Crystal, Symmetry, Case, Functional, Result
Ruddlesden-Popper Ba₂ZrO₄, I4/mmm, N at an interstitial site (Nᵢ), r2SCAN meta-GGA, binding energy of one added N atom -3.05 eV; volume that one added N atom takes up 8.7 Å³; change of the cell's net moment with one N atom added 1 μB
tetragonal Cs₃Mg₂F₇, I4/mmm, -, "a hybrid's calculation of manganese's light (HSE06 ΔSCF on r2SCAN+U's structure, scaled to measurement)", energy of Mn²⁺'s emission 2.231 eV
tetragonal HfCuSi₂, P4/nmm, -, r2SCAN meta-GGA, volume 15.1 Å³ per atom
monoclinic Mg₇In₂, C2/m, -, RPBE, adsorption energy of H by RPBE -0.06 eV